| Formula | Space group | Case | Method | Atomic volume [Å³/atom] | lab value |
|---|---|---|---|---|---|
| Pb3Ru2O7 | I4/mmm | - | GGA-PBEsol | 13.1 | - |
| hcp iridium | - | biaxial ε∥ = +2%, (0001) plane | DFT-LDA | 14.2 | unstrained Ir (Fm-3m): volume 14.15 Å³/atom (diffraction) |
| cubic lead(II) titanate | - | relaxed from Pmmm | GGA-PBE | 12.6 | PbTiO3 (P4mm): volume 12.68 Å³/atom (298 K, diffraction) |
| Fe3Ni3Se8 | C2/m | - | DFT-LDA | 15.2 | - |
| TiVO4 | Cmmm | biaxial ε∥ = +2.4%, (100) plane | PET-OMat-S (machine-learned potential) | 10.9 | - |
| Zn3S2Se | I-4m2 | - | GGA-PBE | 21.4 | - |
| wurtzite magnesium telluride | P63mc | - | GGA-PBE | 34.5 | volume 33.00 Å³/atom (diffraction) |
| Pt10In2CSe | Pmmm | - | SevenNet-l3i5 (machine-learned potential) | 16.2 | - |
| In2TeP | Imma | under 6 GPa | r2SCAN+D3(BJ) | 23.4 | - |
| TiSi2O6 | C222 | under 3 GPa | GGA-PBEsol | 15.3 | - |
| Zn4HgSnS6 | P-3m1 | - | GGA-PBE | 18.7 | - |
| GeBr4 | P21/c | - | r2SCAN+D3(BJ) | 34.2 | volume 34.68 Å³/atom (93 K, diffraction) |
| PtFe5 | Cmmm | - | EAM (force field) | 11.5 | - |
| PdNiGeSi | Pmm2 | under 3 GPa | GGA-PBE | 13.7 | - |
| rock-salt LiCl | Fm-3m | - | SevenNet-l3i5 (machine-learned potential) | 17.2 | volume 17.00 Å³/atom (diffraction) |
| B2 PdCu | Pm-3m | - | EAM (force field) | 13.7 | volume 13.34 Å³/atom (diffraction) |